Calculated properties

Within DFT-HSE06, a (11-20) thin film of CoNiCu3 (~7 Å thick, outermost Co replaced by Ru) is found to have a magnetic moment per atom of 0.56 Bohr magnetons per atom.
Within DFT-r2SCAN, a (11-20) slab of ZrCrAlC (P-6m2) (film thickness 6.1 Å) is found to have a magnetic moment per atom of 0.40 Bohr magnetons per atom.
Within DFT-HSE06, K2OsBr6 (C2/m) is found to have a magnetic moment per atom of 0.22 Bohr magnetons per atom.
Within HSE12, Ni2V2O7 (C2/m) is found to have a magnetic moment per atom of 0.36 Bohr magnetons per atom.
A (100) slab of HfNb2TiO8 (Cmm2) (film thickness 10.1 Å) was studied in DFT-HSE06 (remark: doubtful: the cells may differ in a second way, such as a distortion that only some of them made, so their differences needn't come from the stated change), where its magnetic moment per atom equals 0.11 Bohr magnetons per atom.
VSn2TaTe8 (P2/m) was studied in HSE06+D3(BJ), where its magnetic moment per atom equals 0.12 Bohr magnetons per atom.
Within DFT-r2SCAN, Ti3CrN4 (Cmmm) is found to have a magnetic moment per atom of 0.22 Bohr magnetons per atom.
Within PBEsol+SOC, HoH2O2Cl (P2_1/m) is found to have a magnetic moment per atom of 0.65 Bohr magnetons per atom.
Within DFT-PBEsol, a (0001) slab of Fe3Pt (P6_3/mmc) (film thickness 10.6 Å) is found to have a magnetic moment per atom of 2.10 Bohr magnetons per atom.
When SmN (Fm-3m) is measured, the net moment is 0.0175 μB/atom (roughly, with spin and orbital parts nearly cancelling). Within r2SCAN+SOC, SmN (Fm-3m) is found to have a magnetic moment per atom of 2.49 Bohr magnetons per atom.
Within DFT-r2SCAN, Eu2Zn3In (Cm) is found to have a magnetic moment per atom of 2.40 Bohr magnetons per atom.
CrPt5 (Cmmm) was studied in DFT-PBEsol, where its magnetic moment per atom equals 0.41 Bohr magnetons per atom.